Calculated properties

| Compound | Space group | Case | Functional | Remark | Result | measured |
|---|---|---|---|---|---|---|
| Li2InCl3 | No. 115 | external pressure of 4 GPa | PBEsol | - | cell volume per atom 20 Å³ per atom | - |
| Cd2SnO4 | No. 12 | - | PBEsol | - | cell volume per atom 13 Å³ per atom | Cd2SnO4 (Pbam): volume 12.51 Å³/atom (diffraction) |
| Lu2Zr2S7 | No. 227 | - | SevenNet-l3i5 (machine-learned potential) | - | cell volume per atom 23 Å³ per atom | - |
| ordered Ta0.5Nb0.5As0.5P0.5 | No. 44 | - | rSCAN | - | cell volume per atom 17 Å³ per atom | - |
| ZrHf2W | No. 123 | - | PET-OMat-S (machine-learned potential) | - | formation enthalpy 0.1 eV per atom | - |
| TaNiSi | F-43m | -2% biaxial strain in the (001) plane | PBEsol | without LO-TO splitting | ω_max(Γ) 333 1/cm | - |
| SrPdCuGe2 | No. 119 | external pressure of 8 GPa | r2SCAN | - | relative change in volume ΔV/V_0 -7.578 % | - |
| LuPd2Ge2 | No. 139 | - | PBEsol | - | density of electronic states g(E) within roughly 0.2 eV on either side of the Fermi level 0.508 states/eV per atom; direction-averaged Drude plasma frequency 5.449 eV; ħω_p,ab 4.574 eV; intraband plasma energy for polarisation parallel to the c axis 6.873 eV; direction-averaged ρλ 11.17 10⁻¹⁶ Ω m²; in-plane ρ_0 × λ (⊥ c) 14.87 10⁻¹⁶ Ω m² | - |
| BaMgAu2Sn | No. 119 | - | PBEsol | - | density of electronic states g(E) within roughly 0.2 eV on either side of the Fermi level 0.534 states/eV per atom; Hill shear modulus 19.81 GPa; modulus of elasticity (Hill average) 53.85 GPa; C11 92.94 GPa; C12 41.03 GPa; C13 56.24 GPa | - |
| PbHg3S4 | I-42m | - | MACE-MPA-0 (machine-learned potential) | - | formation enthalpy -0.2 eV per atom | - |
| Sc2S2Se | No. 71 | - | WC | - | hole eff. mass (directional harmonic avg.) 0.314 m_e | - |
| Ti2NbGe6 | No. 21 | - | r2SCAN+SOC | - | formation enthalpy -0.4 eV per atom | - |